Simulation summary

Calculations on CuBiSrS<sub>3</sub> (Cmcm) with HSEsol yield a calculated smallest direct gap of 2.442 eV.
With PBEsol+U, we obtain for SnTiPb<sub>2</sub>O<sub>6</sub> (Amm2) (applied [001]–[010] shear of +2.25%) (remark: doubtful) a hole mass (harmonic mean over directions) of 0.716 m_e.
With LDA, we obtain for ordered Hg<sub>0.75</sub>Zn<sub>0.25</sub>Te (P-4m2) a volume of 31.9 Å³ per atom.
Calculations on Cu2Sb (P4/nmm) with PBE yield a density of states within about 0.2 eV of the Fermi level of 0.316 states/eV per atom.
With PBE, we obtain for Al<sub>2</sub>CuCo (P4/mmm) a volume of 12.6 Å³ per atom.
Calculations on GeSn6C7 (R3m) with optB88-vdW yield an energy of formation of 1.10 eV per atom.
Calculations on alpha-quartz SiO2 (P3221) (+1% uniaxial strain along [1-100]) with rigid-ion Morse (force field) yield a lowest optical phonon at the zone centre (negative if imaginary) of 160.7 cm⁻¹.
Calculations on NiPt<sub>2</sub>CoSi<sub>4</sub> (Pm) with PBE yield a volume of 13.6 Å³ per atom.
Calculations on AgRbCl<sub>2</sub> (P-3m1) with SevenNet-l3i5 (machine-learned potential) yield a lowest optical phonon at the zone centre (negative if imaginary) of 36.89 cm⁻¹.
With PBEsol, we obtain for zincblende Si<sub>0.5</sub>Ge<sub>0.5</sub> (F-43m) (applied [110]–[001] shear of +3.38%) a mean distance to the nearest neighbour of 2.381 Å, a shortest distance from Si to its first shell of neighbours of 2.381 Å and a longest distance from Si to its first shell of neighbours of 2.417 Å.
Calculations on an isolated sheet of O<sub>3</sub>I with vdW-DF-C09 yield a calculated smallest direct gap of 1.292 eV.
Calculations on NaTl-type InLi with PBEsol yield an energy of formation of -0.30 eV per atom.
Calculations on Zr<sub>2</sub>LaKO<sub>6</sub> (Amm2) with SevenNet-l3i5 (machine-learned potential) yield a lowest optical phonon at the zone centre (negative if imaginary) of -34.91 cm⁻¹.
With r²SCAN, we obtain for ZnCaF<sub>4</sub> (Cmmm) a calculated band gap of 5.65 eV.
With PBE, we obtain for 2H delafossite copper aluminum dioxide ((0001) in-plane biaxial strain of -1.2%) a volume of 10.0 Å³ per atom. When unstrained CuAlO2 (P63/mmc) is measured, the volume is 9.99 Å³/atom (diffraction).
Calculations on lanthanum bismuth aluminum oxide (LaBi2AlO6) (R3, rhombohedral) with PBEsol yield a density of 7.970 g/cm³, a mean distance to the nearest neighbour of 2.072 Å, a lattice constant a of 5.831 Å, a lattice constant c of 14.43 Å and a mean distance from the La site to its 6 nearest neighbours of 2.391 Å.
With r²SCAN+rVV10, we obtain for Pt<sub>2</sub>Sn<sub>2</sub>SSe<sub>7</sub> (P3m1) a density of states within about 0.4 eV of the Fermi level of 0.128 states/eV per atom.
With PBE, we obtain for ZrTaSi2 (Pmmm) a density of states within about 0.2 eV of the Fermi level of 0.532 states/eV per atom and a mean Fermi velocity of 5.721 10⁵ m/s.
With GW (G0W0 from PBE), we obtain for wurtzite magnesium telluride a calculated smallest direct gap of 3.713 eV. In experiments on it, the band gap is 3.49 eV (β, wurtzite, direct).
Calculations on TaVS5 (Pm) with PBE yield a density of states within about 0.2 eV of the Fermi level of 0.621 states/eV per atom, a spin polarisation near the Fermi level of 27.91 % and a largest spin moment on one atom of 0.341 μB.
With PBEsol, we obtain for ZnSnSe<sub>2</sub> (P3m1) a volume of 28.6 Å³ per atom.
With WC, we obtain for titanium orthosilicate (Cmmm) (lattice fixed to that of SnSiO<sub>4</sub>) a mean electron mass of 0.80 electron masses.
With MS2, we obtain for YBe<sub>2</sub>N<sub>2</sub>Cl (P-6m2) (remark: doubtful) a hole mass (harmonic mean over directions) of 1.188 m_e.
Calculations on Fe2Co3Pt3 (Fmmm) with MACE-MPA-0 (machine-learned potential) (remark: without LO-TO splitting) yield a top optical phonon of 233 cm⁻¹.
With PET-OMAD-S (machine-learned potential), we obtain for Li<sub>2</sub>F (P-3m1) (ε_[11-20] = +0.8%, uniaxial) an energy relative to the unstrained cell of 0.168 meV/atom and a uniaxial stress, positive in tension of 0.617 GPa.
With RPBE, we obtain for gray tin (elemental tin) (remark: doubtful) a density of states within about 0.2 eV of the Fermi level of 0.071 states/eV per atom.
With Stillinger-Weber (force field), we obtain for ordered HgS0.25Se0.25Te0.5 (#111) (remark: without LO-TO splitting) a top optical phonon of 323 cm⁻¹.
Calculations on ZnCdSeTe (R3m) with LDA yield an energy of formation of -0.34 eV per atom.
With r²SCAN, we obtain for Ga<sub>3</sub>Pd<sub>7</sub> (C2/m) (-3% biaxial (001) strain at constant perpendicular cell length) (remark: doubtful: the average over energy may be far from the value at the Fermi level itself, and can even change the other way) a density of states within about 0.2 eV of the Fermi level of 0.258 states/eV per atom.
Calculations on a sheet of PtO2 with HSE06@PBE yield an electron affinity of 4.76 eV.
Calculations on Mo<sub>2</sub>NbV (P2/m) with PBEsol yield a density of states within about 0.2 eV of the Fermi level of 0.717 states/eV per atom and a mean Fermi velocity of 5.319 10⁵ m/s.
With PBEsol, we obtain for MgCu2-type Al<sub>2</sub>Sr a Poisson's ratio (Hill average) of 0.193, a longitudinal speed of sound in a polycrystal of 5.540 km/s, a transverse speed of sound in a polycrystal of 3.418 km/s and an elastic Debye temperature of 395.0 K.